DFT (r2SCAN) run on Hf4N (space group P-3m1), (0001) surface finished: surface formation energy = 1.92 J/m²
DFT (r2SCAN) run on Ga7AgGd8O24 (space group P2_1/m) finished: bulk modulus B_0 = 183 GPa
r²SCAN+rVV10 run on NbRbOBr4 (space group C2) finished: bulk modulus B_0 = 17 GPa
DFT-LDA run on Ga2Ta6Ge9As (space group C2) finished: formation energy = -0.33 eV per atom
DFT (r2SCAN) run on Pt6InGa5 (space group P-62m) finished: net spin moment = 0.00 Bohr magnetons per atom
r²SCAN, from the Fermi surface run on AcAl2 (space group Imma) finished: average unscreened plasma frequency = 2.88 eV
DFT (r2SCAN) run on CuBaSi (space group Pnma) finished: D_calc = 4.80 g/cm3, cohesive energy of the solid = 3.87 eV per atom, DOS(E_F) = 0.491 per eV per atom
r²SCAN+rVV10 run on GeMoO5 (space group P4/n) finished: D_calc = 4.90 g/cm3, energy above the convex hull of competing phases = 65 meV/atom, cohesive energy of the solid = 5.42 eV per atom
DFT (r2SCAN) run on GeIr2O6 (space group P4_2/mnm) finished: net spin moment = 0.00 Bohr magnetons per atom
r²SCAN+U run on Ni3MnO5 (space group C2/m) finished: bulk modulus B_0 = 168 GPa
DFT (r2SCAN) run on TiNb4Si2Sb (space group I4/mcm) finished: average volume per atom = 16.9 Å^3/atom
DFT (r2SCAN) run on UTl2O4 (space group I4/mmm) finished: average volume per atom = 18.8 Å^3/atom
DFT (r2SCAN) run on Hf2CN4 (space group Immm) finished: theoretical lowest direct bandgap = 2.38 eV
DFT (r2SCAN) run on NiWP (space group P-62m) finished: average volume per atom = 12.2 Å^3/atom
r²SCAN+U with 1.5 eV on Mo run on Mo17O24 (0001) surface (space group R-3), on: cation, u: Mo 1.5 finished: E_ad of CO on a metal(loid) cation = -1.76 eV, E_ad of H2O on a metal(loid) cation = -1.55 eV, relative energy of adsorption ΔE_ad(CO) − ΔE_ad(H2O) at a surface metal or metalloid ion = -0.22 eV
hybrid DFT (HSE06) run on RbSn (space group I41/acd) finished: theoretical energy gap = 1.22 eV
hybrid DFT (HSE06) run on ordered HfRu2Sn0.5Ge0.5 (space group P4/mmm) finished: theoretical lowest direct bandgap = 0.43 eV, theoretical band gap with SOC = 0.38 eV
DFT (r2SCAN) run on Cr2GeO6 (space group Pnma) finished: bulk modulus B_0 = 136 GPa
DFT (r2SCAN) run on WCu2Te4 (space group I-43m), neutral point defect V_Cu finished: net magnetic moment of the vacancy supercell relative to the pristine supercell = 0.00 Bohr magnetons
PBEsol ΔSCF, scaled to measurement run on Ba2Sr2Be2C3N8 (space group P4/mbm) finished: estimated position of the lowest-energy 4f–5d absorption of trivalent cerium = 2.62 eV
DFT (r2SCAN) run on chalcopyrite CuBSe2 (110) surface finished: surface formation energy = 0.28 J/m²
r²SCAN+U run on CrCs2O4 (space group Pnma) finished: D_calc = 4.25 g/cm3, energy above the convex hull of competing phases = -193 meV/atom; vs experimental value: density = 4.237 g/cm³
r²SCAN+U run on V2MnO7 (space group R-3) finished: D_calc = 2.94 g/cm3, energy above the convex hull of competing phases = 10 meV/atom
r²SCAN+rVV10 run on Sn4Cd4AgRh4Li3 (space group P-43m) finished: G = 24 GPa, Young modulus = 67 GPa
DFT (r2SCAN) run on Ti4As3 (space group I-43d) finished: D_calc = 6.15 g/cm3, energy above the convex hull of competing phases = 39 meV/atom, cohesive energy of the solid = 4.90 eV per atom, DOS(E_F) = 0.84 per eV per atom
DFT (r2SCAN) run on Ta4Mo9Sb2As2 (space group C2/m), no spin finished: formation energy = -0.15 eV per atom
DFT (r2SCAN) run on Mo3S4 (space group R-3) finished: D_calc = 5.11 g/cm3, energy above the convex hull of competing phases = 51 meV/atom, cohesive energy of the solid = 4.89 eV per atom, DOS(E_F) = 0.58 per eV per atom; vs experimental value: density = 5.2 g/cm³ (X-ray density from lattice parameters)
hybrid DFT (HSE06) run on ordered K0.25Li0.75InTe2 (space group P-4) finished: theoretical energy gap = 2.13 eV
DFT (r2SCAN) run on fluorite-type CuAl2 (space group Fm-3m), (110) surface finished: surface formation energy = 1.45 J/m²
DFT (r2SCAN) run on Pt7Ni4 (1-20) surface (space group P-1) finished: surface formation energy = 1.71 J/m²
r²SCAN+rVV10 run on Sm3Sc(HO2)(SeO4)4(OH)3·4H2O (space group P1) finished: formation energy = -1.58 eV per atom
r²SCAN+U run on Ni5OF8 (space group Immm) finished: net spin moment = 0.00 Bohr magnetons per atom